Computed values

1. copper antimony disulfide (C2/c), (111) facet: r²SCAN+rVV10 surface energy 0.43 J/m^2
2. NbSe2I2 (C2/m): r²SCAN+D4 shear modulus 12 GPa, E-modulus 30 GPa
3. Rh4AgIn5 (P3m1): r²SCAN formation enthalpy -0.35 eV atom⁻¹
4. BeCdSn2P4 (I-4): HSE theoretical smallest valence-to-conduction band separation at the same k-point 1.61 eV, theoretical energy gap including spin-orbit interaction 1.58 eV, density 4.47 g/cm³, E_compound − E_competing phases 35 meV atom⁻¹
5. Sr2Tl (P-62m): r²SCAN B0 22 GPa
6. TaIrGe (F-43m), temperature: 300: r²SCAN lattice thermal conductivity κL in the c direction at 300 K from the phonon BTE with the r2SCAN functional 34.78 W m-1 K-1
7. Si(SeO3)2 (Pa-3): r²SCAN+rVV10 shear modulus 58 GPa, E-modulus 139 GPa
8. Zn4BeS5 (I-4m2): HSE εs 8.2
9. ZrNi4Zn (F-43m): r²SCAN B0 188 GPa
10. AgAl3Sb2Te2 (P-4m2), carriers: holes: full matrix elements in PBEsol, on HSE06's bands μh from full matrix elements 410 cm²/Vs
11. Ca3Mg2Al4Si4P2 (P-3m1): r²SCAN formation enthalpy -0.61 eV atom⁻¹
12. ScTi2VN2 (Amm2): r²SCAN site magnetic moment (max.) 0.69 μB, volume magnetization μ0M 0.00 T, abs(P(EF)) 0.00 %, E(lowest non-FM order) − E(FM) -29 meV per magnetic atom
13. OI-titania: r²SCAN volume per atom 9.2 Å^3/atom; vs measured: volume = 10.72 Å³/atom (diffraction)
14. NpNbO5 (C2/m): r²SCAN formation enthalpy -3.06 eV atom⁻¹
15. RbCrTiV2O8 (P-1): Boltzmann equation in r²SCAN+U κC/(κP + κC) at T = 300 K (r2SCAN+U phonon BTE) 14.78 %, mean fractional phonon linewidth ⟨Γ/ω⟩ at T = 300 K from r²SCAN+U 2.8 %
16. β-GaS (P63/mmc): r²SCAN formation enthalpy -0.78 eV atom⁻¹; vs measured: formation enthalpy = -210 kJ/mol, or -1.09 eV/atom (298 K, thermochemical tables)
17. Sr16Al8Ta3Nb5O48 (P4/mmm): HSE density 6.00 g/cm³, E_compound − E_competing phases 0 meV atom⁻¹
18. ZrW3O8 (P3m1), temperature: 300: r²SCAN+U κL along c at 300 K (r2SCAN+U, phonon BTE) 9.11 W m-1 K-1
19. AgSi2SbAs2 (Cmc2_1), (110) facet: r²SCAN+rVV10 surface energy 0.52 J/m^2
20. CaHf3Pt3CuSn3Sb (R3m), (0001) facet: r²SCAN (remark: may be polar) surface energy 1.12 J/m^2
21. BiSn2O6 (P42/mnm): G0W0@r²SCAN reduction in band dispersion at EF by G₀W₀ corrections to r²SCAN -13 %, occupied band width W_occ (G0W0 starting from r²SCAN) 9.88 eV, G0W0 quasiparticle weight at the Fermi level (r2SCAN starting point) 0.58
22. rock-salt barium telluride: r²SCAN formation enthalpy -2.12 eV atom⁻¹; vs measured: formation enthalpy = -64.4 kcal/mol (298 K)
23. Dy2O3 (P-3m1): r²SCAN BTE-calculated LTC along the a axis at 300 K using r2SCAN 5.97 W m-1 K-1, b-axis κl at T = 300 K obtained by solving the BTE with the r²SCAN functional 5.97 W m-1 K-1, lattice thermal conductivity κL in the c direction at 300 K from the phonon BTE with the r2SCAN functional 5.61 W m-1 K-1, Λ50 at 300 K (phonon BTE, r2SCAN) 15.1 nm, mean κ_lat at 300 K with no phonon–isotope scattering (r2SCAN phonon BTE) 5.87 W m-1 K-1, proportion of heat-carrying phonon scattering due to four-phonon interactions in an r2SCAN BTE calculation at 300 K 13.2 %
24. TeSeO4 (P42/m), (201) surface: r²SCAN+rVV10 surface energy 0.46 J/m^2
25. InGaHf3N3SeCl (P-3): r²SCAN+rVV10 volume per atom 17.4 Å^3/atom
26. TaMoCN (Pmm2), spin-orbit: if heavy: the Boltzmann equation for a metal (r²SCAN, scaled by Ziman's formula, with PBEsol's spin-orbit correction) electron-phonon resistivity at 77 K in the Ziman approximation 1.24 μΩ·cm
27. lutetium scandate (R-3), (11-20) facet: r²SCAN surface energy 1.50 J/m^2
28. cobalt digermanide (Cmce): r²SCAN volume per atom 14.1 Å^3/atom
29. delta-AuSn (P6_3/mmc): r²SCAN, with independent particles k_film(193 nm) 1.75, n_film(193 nm) 0.95, thickness for OD 3 at 193 nm 65 nm
30. LaTiSbO6 (P312): r²SCAN lattice thermal conductivity along the most conductive direction at 300 K (BTE, r2SCAN) 5.30 W m-1 K-1
31. Fe3RuS8 (P2/m): r²SCAN+rVV10 formation enthalpy -0.59 eV atom⁻¹
32. Sc2PtB3C3Bi (R3): r²SCAN formation enthalpy -0.45 eV atom⁻¹